Computed values

crystal; space group; system; theory; volume [Å³ per atom]; measured
Si3C; P3m1; +1.6% biaxial strain in the (0001) plane; DFT (r2SCAN); 15.4; -
SiO2; P6422; +1.5% uniaxial strain along [1-100]; non-SCC DFTB (tight binding); 13.1; unstrained SiO2 (P6222): volume = 13.23 Å³/atom (diffraction)
rhombohedral Ta5Al2C3; R-3m, rhombohedral; +1% biaxial strain in the (0001) plane; DFT (r2SCAN); 13.8; -
Zr2S3Te; R-3m; -; SevenNet-l3i5 (machine-learned potential); 25.8; -
tetragonal GeSi3; P-4m2, tetragonal; -; DFT (PBEsol); 20.6; -
ZnTiBi2; P3m1; -1.2% biaxial strain in the (0001) plane; PET-OMAD-S (machine-learned potential); 27.0; -
monoclinic SnGeSi; Cm, monoclinic; -; PET-OMat-S (machine-learned potential); 26.4; -
zinc-blende InAs; F-43m; -; GFN1-xTB (tight binding); 28.2; volume = 27.79 Å³/atom (diffraction)